Compound, Symmetry, Case, Theory, Calculated widest gap near the Fermi level [eV], Calculated gap between filled and empty levels [eV], experiment
scheelite-type YVO4, I41/a, "Ir substituting for V, 25% Ir", LAK, 0.900, 0.900, "undoped YVO4 (zircon, I41/amd): band gap 3.8 eV (single crystal, optical absorption and reflectance)"
BaCu2GeS4, P3121, -, rev-vdW-DF2, 1.084, 1.084, band gap 2.47 eV (powder)